Compound; Space group; System; Method; Mean atomic volume [Å^3/atom]; experimental value
FrRbAg₂Te₂; C2/m, No. 12; -; r2SCAN; 36.8; -
Nb₄W; I4/m, No. 87; (001) in-plane biaxial strain of +1.5%; rev-vdW-DF2; 17.6; -
V₂Al; Cmcm, No. 63; -; BLYP; 14.6; -
Ta₄Ni₃; P6/mmm, No. 191; -; PET-OMat-S (machine-learned potential); 14.8; -
LiAgGa₂S₄; I-42m, No. 121; (001) in-plane biaxial strain of -1.2%; r2SCAN; 20.4; -
ZrRuTe; F-43m, No. 216; -; PET-OMat-S (machine-learned potential); 21.0; -
ZrAl₂Ga; P4/mmm, No. 123; -; PET-OMAD-S (machine-learned potential); 16.7; -
TaTiMo₃; I4mm, No. 107; -; HSE06; 15.9; -
Ba₂SrBr₆; P-62m, No. 189; -; AM05; 32.0; -
Hg₄ZnSe₂Te₃; R3m, No. 160; -; PET-OMat-S+D3(BJ) (machine-learned potential); 31.5; -
LiIO₃; P6₃, No. 173; under an applied pressure of 5 GPa; AM05; 11.8; LiIO3 (P63) at ambient pressure: volume = 13.44 Å³/atom (diffraction)
Ti₃TaAl₂C₂; P3m1, No. 156; -; PET-MAD-S 1.6 (machine-learned potential); 13.9; -